DFT results

Formula, Space group, Case, Functional, Result, measured
fergusonite LaNbO4, -, -1% biaxial strain in the (010) plane, DFT-PBEsol, lattice constant a 7.176 Å; lattice constant b 11.53 Å; lattice constant c 5.106 Å; density 6.087 g/cm³; mean distance to the nearest neighbour 1.969 Å; shortest distance from Nb to its first shell of neighbours 1.854 Å, "LaNbO4 (monoclinic fergusonite, C2/c): a = 5.558, b = 11.529, c = 5.201 Å (300 K, I2/a setting, powder XRD, on the paper's own axes); unstrained LaNbO4 (monoclinic, C2/c): density 5.906 g/cm³ (powder, X-ray density, XRD unit cell)"
In6SbAs5, P3m1, -, DFT (r2SCAN), lattice constant a 4.374 Å; lattice constant c 21.46 Å; density 5.536 g/cm³; mean distance to the nearest neighbour 2.657 Å; shortest distance from As to its first shell of neighbours 2.631 Å; longest distance from As to its first shell of neighbours 2.667 Å, -
B2 YZn, Pm-3m, -2% biaxial strain in the (111) plane, DFT-PBEsol, lattice constant a 3.488 Å; density 6.043 g/cm³; mean distance to the nearest neighbour 2.998 Å; shortest distance from Zn to its first shell of neighbours 2.998 Å; longest distance from Zn to its first shell of neighbours 3.086 Å; strain normal to the (111) plane 1.230 %, unstrained YZn (Pm-3m): a = 3.578 Å (diffraction)
SiO2, C2221, +2% uniaxial strain along [001], DFT (r2SCAN), lattice constant a 4.981 Å; lattice constant b 8.786 Å; lattice constant c 8.370 Å; density 2.179 g/cm³; mean distance to the nearest neighbour 1.608 Å; shortest distance from O to its first shell of neighbours 1.605 Å, "SiO2 (C2221): a = 5.034, b = 8.755, c = 8.212 Å (diffraction, on the paper's own axes); unstrained SiO2 (α-tridymite, C2221): density 2.26 g/cm³ (natural mineral)"